Formula & Symmetry & Case & Functional & Remark & Result & measured \\
\hline
Pb$_{2}$Sb$_{2}$STe$_{4}$ & R3m, rhombohedral & - & rVV10 & - & average electron effective mass 0.25 m_e & - \\
KNaLiVTe$_{4}$ & I-4, tetragonal & - & WC & - & calculated minimum direct energy gap 0.315 eV & - \\
cesium lead bromide & I4/mcm, tetragonal & - & PET-OMAD-S (machine-learned potential) & - & average volume per atom 39.1 A^3/atom & CsPbBr3 (Pnma): volume 39.66 Å³/atom (293 K, diffraction) \\
ScZrTe & P4/nmm, tetragonal & - & AM05 & doubtful: it includes the strain energy of another functional's geometry & enthalpy of formation -0.80 eV atom⁻¹ & - \\
Ta$_{3}$WN$_{4}$ & P-6m2, hexagonal & - & PBEsol & without LO-TO splitting & highest optical phonon frequency at Γ 614 cm^-1 & - \\
Cs$_{2}$TeN$_{2}$ & R-3m, rhombohedral & - & AM05 & - & softest optical mode frequency at q = 0 (negative if unstable) 50.60 cm^-1 & - \\
TaNb$_{2}$VN$_{4}$ & P3m1, trigonal & - & PET-MAD-S 1.6 (machine-learned potential) & - & average volume per atom 10.3 A^3/atom & - \\
LaPtBr & P-3m1, trigonal & - & rVV10 & - & largest normal-mode wavenumber at the simulation cell's Brillouin-zone center 170.9 cm^-1 & - \\
Sc$_{4}$In$_{3}$N$_{7}$ & R3m, rhombohedral & - & r2SCAN+rVV10 & - & enthalpy of formation -1.29 eV atom⁻¹ & - \\
Al$_{2}$S$_{2}$Se & Imm2, orthorhombic & - & PBEsol & doubtful & ε$_{s}$ 8.7 & - \\
AgSn2 & Fm-3m & +1.6% biaxial strain in the (111) plane, other dimensions held & PBEsol & without LO-TO splitting & highest optical phonon frequency at Γ 114 cm^-1 & - \\
CaSnSb2O8 & Cmmm & - & HSE06 & - & calculated minimum direct energy gap 2.647 eV & - \\